| crystal | symmetry | system | experimental value | theory | remark | result |
|---|---|---|---|---|---|---|
| MoSeTe | No. 187 | - | - | optB88-vdW | - | formation energy per atom -0.39 eV/atom |
| V2Pb3O7 | No. 139 | - | - | MACE-MPA-0 (machine-learned potential) | - | V/N 13.6 Å^3/atom |
| β-HgS | F-43m | on the lattice of CdS | HgS (F-43m): highest zone-centre phonon 177 cm⁻¹ (film, optical spectra) | Stillinger-Weber (force field) | without LO-TO splitting | highest Γ-point phonon frequency 353 cm-1 |
| InCa3 | No. 225 | (001) biaxial strain, ε = -1% | - | WC | - | mean density of states in a window of roughly ±0.2 eV centred on EF 0.667 states/eV per atom; avg. Fermi velocity vF 4.120 10⁵ m/s; strain energy per atom 0.594 meV/atom; direction-averaged in-plane stress σip (positive for tension) -0.292 GPa |